DFT results

| Compound | Symmetry | System | Theory | Remark | Result | experiment |
|---|---|---|---|---|---|---|
| In5AlP5Sb | P3m1 | neutral P-on-In antisite (site 1 of 5), 48-atom cell, from the pure elements | mBEEF | doubtful: it includes the strain energy of another functional's geometry | defect formation energy 2.71 eV | - |
| (10-10)-oriented Al3AuPt2Zr3 surface | P-62m | 11.8 Å thick film | HSE06 hybrid DFT | - | work function 3.64 eV | - |
| (100)-oriented AlGeMn surface | Pnma | 12.4 Å thick film | r2SCAN+rVV10 | - | net moment 0.86 μB/atom | - |
| KNa2SbCl6 | R3 | Rb substituting for Na (site 1 of 2), 1 in 8 | r2SCAN meta-GGA | doubtful: it includes the strain energy of another functional's geometry | substitution energy -0.01 eV | - |
| S4SnTe | Pmn2_1 | 2D sheet, 1 monolayer | HISS | - | electron affinity 4.96 eV | - |
| CrH6Rb3 | Fm-3m | Sr substituting for Rb (12-fold site), on 1 of 12 sublattice sites | HSE06 hybrid DFT | - | largest spin moment on one atom 2.968 μB | - |
| (101)-oriented AlAu8 surface | I4/mmm | 14.4 Å thick film | DFT (PBEsol) | - | mean distance to the nearest neighbour 2.741 Å; distance between the film's outermost nuclei 12.99 Å; shortest distance between two atoms 2.608 Å | - |
| La8SiSb5Bi2 | I-42d | far pair | MACE-MPA-0 (machine-learned potential) | - | interaction energy of the pair (negative for attraction) 0.004 eV | - |
| Ag2GeS3 | Cm | Ru substituting for Ag, on 1 of 12 sublattice sites | DFT (PBEsol) | doubtful | calculated widest gap near the Fermi level 0.234 eV | undoped Ag2GeS3 (Cmc21): band gap = 2.04 eV (powder, UV-vis diffuse reflectance) |
| (100)-oriented N5Nb4 surface | I4/m | 13.7 Å thick film | HISS+SOC | doubtful: the cell may not be fully relaxed | work function 2.96 eV | - |
| orthorhombic Cu2GeSe3 | Imm2 | Sn substituting for Se (next to 2 Cu and 2 Ge), 1 in 15 | DFT (PBEsol) | doubtful: it relaxed to a cell whose proportions differ from the given one's by over 8% | substitution energy 0.84 eV | - |
| Cl6CrNa3 | P-31c | Br substituting for Cl, on 1 of 24 sublattice sites | HSE06 hybrid DFT | - | calculated widest gap near the Fermi level 4.046 eV; calculated gap between filled and empty levels 4.046 eV; net spin moment of the cell 12 μB; largest spin moment on one atom 2.898 μB | - |